Simulation summary

crystal & space group & theory & r²SCAN energy gap without spin-orbit interaction [eV] & experimental value \\
\hline
monoclinic Ba2ZrTe4 & P21/m & r2SCAN & 1.66 & - \\
monoclinic Li3(TeO3)(OH) & P21/m & r2SCAN & 4.13 & - \\
Ba2TiO4 & I4/mmm & r2SCAN & 2.20 & - \\
tetragonal NaInGeTe4 & I-4 & r2SCAN & 1.16 & - \\
BiCuOS & P4/nmm & r2SCAN & 0.76 & band gap = 1.07 eV (powder, infrared diffuse reflectance) \\
orthorhombic CH4AgClN2S & Pbca & r2SCAN & 3.13 & - \\
tetragonal LiTl2SbS4 & I-4 & r2SCAN & 1.95 & - \\
orthorhombic SrYCuTe3 & Cmcm & r2SCAN & 0.87 & - \\